Computed values

According to B1WC, CaAl2Te4 in I422, No. 97 has a theoretical band gap of 2.2 eV.

At the DFT-PBEsol level, PbB2GeO6 in R-3, No. 148 (at the lattice parameters of CaB2GeO6) shows a theoretical band gap of 3.6 eV.

At the MN12-SX level, Sr2Ca2Bi2S in I4/mmm, No. 139 (-3% [001] uniaxial strain) shows a theoretical band gap of 1.4 eV.

According to r2SCAN+rVV10, powellite (CaMoO4) (+1% [001] uniaxial strain) has a theoretical band gap of 3.8 eV. Measurements on unstrained CaMoO4 (tetragonal scheelite, I41/a) find a band gap of 3.79 eV (powder, UV-vis diffuse reflectance).

At the DFT-HSE06 level, Ba2P in Fm-3m shows a theoretical band gap of 0.0 eV.

According to HISS, ordered Ga0.25In0.75P0.25As0.75 in Pmm2, No. 25 has a theoretical band gap of 1.1 eV.

At the r2SCAN+SOC level, K2Li4LaAcAs4 in C2/m, No. 12 shows a theoretical band gap of 1.2 eV.

According to r2SCAN+D3(BJ), RbCdP in P-6m2 (on the lattice of CsCdP) has a theoretical band gap of 0.3 eV.

At the DFT-HSE06 level, SrMg6Y in P4/mmm, No. 123 (at the lattice parameters of CaMg6Y) shows a theoretical band gap of 0.0 eV.

According to DFT-HSE06, MnPtCu2 in I4/mmm, No. 139 (+1.5% [110] uniaxial strain) has a theoretical band gap of 0.0 eV.

According to DFT-PBEsol, CdZn2Te3 in Cc, No. 9 has a theoretical band gap of 1.0 eV.

At the DFT-HSE06 level, BeHgZn3S5 in R3m, No. 160 shows a theoretical band gap of 2.0 eV.